Simulation summary

DFT (PBE) run on intermetallic IrCo (#166), +2.4% strain along [0001], no Poisson relaxation finished: magnetic moment per atom = 0.00 μB per atom
HSE06 hybrid DFT run on Na₂CoGeO₄ (#31), in the ferromagnetic phase finished: largest on-site spin moment = 2.673 Bohr magnetons; vs measured: Na2CoGeO4 (phase not stated): ordered moment = 3 μB (for Co, 1.2 K)
PBE+U run on Gd2AuGa7 (P4mm) finished: largest on-site spin moment = 6.940 Bohr magnetons
DFT (PBEsol) run on cobalt boride (CoB) (#62), biaxial ε_∥ = -2.25%, (001) plane finished: average volume per atom = 7.3 A^3/atom; vs measured: unstrained CoB (Pnma): volume = 7.86 Å³/atom (diffraction)